Simulation summary

- ordered IrPTe<sub>0.75</sub>S<sub>0.25</sub> (R3), +3% isotropic strain within the (0001) plane: r²SCAN+D3(BJ) energy difference ΔE with respect to the unstrained lattice 28.33 meV/atom, average in-plane stress (tensile positive) 8.178 GPa
- Rh<sub>2</sub>MgCaC<sub>2</sub> (Fmmm): DFT-PBEsol N(E) within ~0.4 eV of E<sub>F</sub> 0.387 states/eV per atom
- MgSnF<sub>6</sub> (magnesium hexafluorostannate) (P312): DFT-r2SCAN (remark: without LO-TO splitting) maximum zone-center phonon frequency (no LO-TO splitting) 604 1/cm
- In<sub>2</sub>Ir<sub>2</sub>B (Immm), under 4.5 GPa: DFT-HSE06 mean atomic volume 15.4 Å^3/atom
- PbRh<sub>5</sub>CoMo (Pmmm): DFT-r2SCAN D<sub>calc</sub> 12.57 g/cm^3, mean distance to the closest neighbouring atom 2.650 Å, unit-cell parameter a 3.796 Å, cell parameter along the b axis 5.480 Å, length of lattice vector c 5.566 Å, average distance from the Pb site to its 12 nearest neighbors 2.783 Å
- BiRhSe (P2<sub>1</sub>3): DFT-r2SCAN mean atomic volume 21.2 Å^3/atom
- ordered GaSe<sub>0.5</sub>S<sub>0.5</sub> (R3m), uniaxial strain ε = -1% along [1-100]: SevenNet-l3i5+D3(BJ) (machine-learned potential) lowest zone-centre optic mode frequency (negative when imaginary) 13.79 1/cm
- SnAlKO<sub>4</sub> (I-4): DFT-r2SCAN D<sub>calc</sub> 3.343 g/cm^3, mean distance to the closest neighbouring atom 1.929 Å, unit-cell parameter a 5.621 Å, length of lattice vector c 7.821 Å, average distance from the Sn site to its 4 nearest neighbors 1.940 Å
- In<sub>6</sub>P<sub>3</sub>SbAs<sub>2</sub> (C2/m): PET-OMat-S (machine-learned potential) bulk modulus K 58 GPa
- Ti3NbCN3 (P4/mmm): SevenNet-l3i5 (machine-learned potential) (remark: without LO-TO splitting) maximum zone-center phonon frequency (no LO-TO splitting) 594 1/cm
- BeCd3S2Te2 (Fmm2): PET-OMAD-S (machine-learned potential) Voigt–Reuss–Hill shear modulus 19.53 GPa, E<sub>Hill</sub> 52.18 GPa, Hill-averaged Poisson ratio 0.336, longitudinal sound speed in the polycrystalline material 3.844 km/s, v<sub>t</sub> (polycrystal) 1.912 km/s, Θ<sub>D</sub> (elastic) 216.0 K
- TlLi<sub>2</sub>NO<sub>4</sub> (I-42m): DFT-r2SCAN mean atomic volume 11.4 Å^3/atom
- ordered Cd<sub>0.25</sub>Hg<sub>0.5</sub>Zn<sub>0.25</sub>Te (Pmm2): GW (G0W0 from r²SCAN) theoretical bandgap 0.71 eV
- hexagonal close-packed elemental lithium: DFT-PBEsol mean atomic volume 20.1 Å^3/atom [expt.: volume = 21.34 Å³/atom (78 K, diffraction)]
- ZnCd<sub>2</sub>Mg<sub>3</sub>Te<sub>6</sub> (P3m1): DFT-PBEsol bulk modulus K 39 GPa
- PtTe<sub>2</sub> (platinum ditelluride) (P-3m1): DFT-PBEsol N(E) within ~0.2 eV of E<sub>F</sub> 0.420 states/eV per atom, Fermi velocity averaged over the Fermi surface 5.835 10⁵ m/s
- rhombohedral zinc thioindate (R3m): HSE06+D3(BJ) theoretical bandgap 1.18 eV [expt.: band gap = 2.86 eV (300 K, direct, allowed, optical)]
- SrCO3 (R3m): DFT-HSE06 heat of formation -2.34 eV per atom [expt.: SrCO3 (Pnma): formation enthalpy = -1220.1 kJ/mol (298 K)]
- chalcopyrite silver aluminium diselenide, uniaxial strain ε = -2% along [100]: DFT-HSE06 theoretical bandgap 2.33 eV [expt.: unstrained AgAlSe2 (I-42d): band gap = 2.55 eV]
- chalcopyrite CuGaS2 (I-42d), -0.75% biaxial strain in the (001) plane: DFT-HSE06 mean atomic volume 18.8 Å^3/atom [expt.: unstrained CuGaS2 (I-42d): volume = 18.72 Å³/atom (diffraction)]
- T′-La2CuO4 (I4/mmm): HISS (remark: without LO-TO splitting) maximum zone-center phonon frequency (no LO-TO splitting) 522 1/cm [expt.: La2CuO4 (Cmce): highest zone-centre phonon = 684 cm⁻¹ (10 K, infrared reflectance with Kramers-Kronig analysis)]
- ordered CuBS<sub>1.5</sub>Se<sub>0.5</sub> (C2), +2% isotropic strain within the (001) plane: DFT-PBEsol (remark: without LO-TO splitting) maximum zone-center phonon frequency (no LO-TO splitting) 623 1/cm
- ZnBaF<sub>5</sub> (C2/c): DFT-PBEsol heat of formation -2.61 eV per atom
- TaZrSeTe<sub>3</sub> (P3m1), +1% isotropic strain within the (0001) plane: rev-vdW-DF2 N(E) within ~0.2 eV of E<sub>F</sub> 0.532 states/eV per atom, energy difference ΔE with respect to the unstrained lattice 1.790 meV/atom, average in-plane stress (tensile positive) 1.010 GPa
- Al<sub>3</sub>As<sub>2</sub>Sb (I-4m2), +2.25% isotropic strain within the (110) plane: DFT-r2SCAN mean atomic volume 25.5 Å^3/atom
- PbZnS2 (Pmn21): DFT-r2SCAN electron band mass 0.49 m₀
- ZrTa<sub>2</sub>N<sub>3</sub> (P-62c): PET-OMat-S (machine-learned potential) (remark: without LO-TO splitting) maximum zone-center phonon frequency (no LO-TO splitting) 644 1/cm
- MgZr2Sn (I4/mmm): MACE-MPA-0 (machine-learned potential) Voigt–Reuss–Hill shear modulus 44.12 GPa, E<sub>Hill</sub> 114.8 GPa, elastic modulus C<sub>11</sub> 131.2 GPa, elastic modulus C<sub>12</sub> 88.01 GPa, elastic modulus C<sub>13</sub> 74.38 GPa, elastic modulus C<sub>33</sub> 131.0 GPa
- CoFI (P21/m): DFT (LDA) total magnetic moment per atom 0.98 μ_B/atom
- Zn<sub>2</sub>Ni<sub>2</sub>NbTi (P-3m1): DFT-r2SCAN (remark: without LO-TO splitting) maximum zone-center phonon frequency (no LO-TO splitting) 320 1/cm
- CdPbSrO<sub>2</sub>ICl (Cm): DFT-PBEsol electron band mass 0.70 m₀
- VTiTaN<sub>3</sub> (P-6): DFT-HSE06 N(E) within ~0.2 eV of E<sub>F</sub> 0.172 states/eV per atom